First-principles data

At the SevenNet-0 (machine-learned potential) level, In3NPAs (P3m1) shows an elastic constant C44 of 12.75 GPa, a Poisson's ratio (Hill average) of 0.361, a Vickers hardness (empirical estimate) of 2.757 GPa, a longitudinal speed of sound in a polycrystal of 3.935 km/s, a transverse speed of sound in a polycrystal of 1.833 km/s and an elastic Debye temperature of 214.1 K.
At the SOGGA11 level, VNi (P4/mmm, No. 123) shows a bulk modulus of 169 GPa.
According to WC, MgHgO2 (R-3m, No. 166) has an elastic constant C44 of -4.83 GPa.
According to LAK, BeZnS2 (P-4m2, No. 115) (+1.5% uniaxial strain along [001]) has a volume of 17.5 Å³ per atom.
According to SevenNet-0 (machine-learned potential), Ba3ZnO (Pm-3m, No. 221) has a shear modulus (Hill average) of 12.33 GPa, a Young's modulus (Hill average) of 33.45 GPa, an elastic constant C11 of 56.52 GPa, an elastic constant C12 of 30.02 GPa, an elastic constant C44 of 11.75 GPa and a Poisson's ratio (Hill average) of 0.356.
According to DD-r²SCANH, Ba2SnS4 (Ama2, No. 40) has a calculated band gap of 4.34 eV.
At the PET-OMAD-S (machine-learned potential) level, PbSnTeSe (P21/m, No. 11) shows a formation energy of -0.40 eV per atom.
At the GGA-PBEsol level, In3AlP4 (I-42m, No. 121) (-1.6% biaxial strain in the (100) plane) shows an energy relative to the unstrained cell of 3.854 meV/atom and a mean in-plane stress, positive in tension of -1.634 GPa.
At the revPBE0 level, Ag2Li2SrP2 (R-3m, No. 166) (on the lattice of Na2Li2SrP2) shows a calculated band gap of 1.33 eV.
At the GGA-PBEsol level, YInSSe (R3m) shows a calculated band gap of 0.54 eV.
According to r2SCAN meta-GGA, RuIr7 (Fm-3m, No. 225) (remark: without LO-TO splitting) has a highest zone-center phonon of 204 cm⁻¹.
According to optB88-vdW, Hf2OSe (R3m, No. 160) has a density of states within about 0.2 eV of the Fermi level of 0.403 states/eV per atom and a mean Fermi velocity of 4.662 10⁵ m/s.
At the HSE06 hybrid DFT level, SiGe4C (I-4m2, No. 119) (at 3 GPa) (remark: without LO-TO splitting) shows a highest zone-center phonon of 580 cm⁻¹.
According to r2SCAN meta-GGA, In2GaAlP3Bi (Cm, No. 8) has a lowest optical phonon at the zone centre (negative if imaginary) of 52.63 cm⁻¹.
According to PET-MAD-S 1.6 (machine-learned potential), Sr4SSe3 (R-3m, No. 166) has a formation energy of -2.42 eV per atom.
According to vdW-DF-cx, BaCu2B2 (I4/mmm) has a formation energy of 0.22 eV per atom.
According to DFT-LDA, GeSi5 (P3m1, No. 156) has a calculated band gap of 0.41 eV.
At the AM05 level, InGa2As3 (Pmm2, No. 25) (remark: doubtful: the gap is so narrow that the bands may be crossed or inverted) shows a calculated band gap of 0.09 eV.
At the r²SCAN50 level, InGa2Al3Sb6 (P3m1, No. 156) (-1% biaxial strain in the (11-20) plane) shows a calculated band gap of 2.81 eV.
At the GGA-PBEsol level, NbAgAu (P63/mmc, No. 194) shows a volume of 16.7 Å³ per atom.
According to DFT-LDA, cubic Na2S has a Poisson's ratio (Hill average) of 0.251, a longitudinal speed of sound in a polycrystal of 5.521 km/s, a transverse speed of sound in a polycrystal of 3.185 km/s and an elastic Debye temperature of 377.1 K.
At the r2SCAN meta-GGA level, HfGeO4 (Cmmm, No. 65) (+3% biaxial strain in the (001) plane) (remark: without LO-TO splitting) shows a highest zone-center phonon of 769 cm⁻¹.
At the HISS+SOC level, CdInAlTe4 (I-4) shows a bulk modulus of 28 GPa.
According to PET-MAD-S 1.6 (machine-learned potential), Zr4SiGe3 (Pm, No. 6) has a shear modulus (Hill average) of 68.61 GPa, a Young's modulus (Hill average) of 171.9 GPa, a highest zone-centre vibration of the computed cell of 322.7 cm⁻¹, an energy of mixing from ZrSi and ZrGe in the Pnma structure of 6.245 meV/atom, a Poisson's ratio (Hill average) of 0.253 and a longitudinal speed of sound in a polycrystal of 5.513 km/s.
According to HSE03, Hf4N (Pm-3m, No. 221) (-2.25% uniaxial strain along [001]) has a volume of 18.2 Å³ per atom.
At the HSE06 hybrid DFT level, Ba2ZnGa (P4/mmm, No. 123) shows a volume of 34.7 Å³ per atom.
According to r2SCAN meta-GGA, TaWCoRu5 (Immm, No. 71) has a volume of 13.9 Å³ per atom.
In experiments on TiAg (P4/nmm), the formation enthalpy is -3.199 kJ/mol (powder, direct synthesis calorimetry). According to DFT-LDA, B11 TiAg has a formation energy of -0.09 eV per atom.
Experimentally, unstrained Ag2GeS3 (Cmc21) has a band gap of 2.04 eV (powder, UV-vis diffuse reflectance). According to HSE06 hybrid DFT, Ag2GeS3 (Cc, No. 9) (-1% biaxial strain in the (010) plane) has a calculated band gap of 1.63 eV.
At the DFT-LDA level, ScIn3O6 (P-6m2, No. 187) shows a calculated band gap of 1.37 eV.
At the PET-OMat-S (machine-learned potential) level, NiRhF6 (R-3) (+2.4% biaxial strain in the (0001) plane, other dimensions held) shows a lowest optical phonon at the zone centre (negative if imaginary) of 113.8 cm⁻¹.
At the r2SCAN meta-GGA level, MgInAlTe4 (I-4, No. 82) (+2% uniaxial strain along [100]) shows an energy relative to the unstrained cell of 1.091 meV/atom and a uniaxial stress, positive in tension of 0.521 GPa.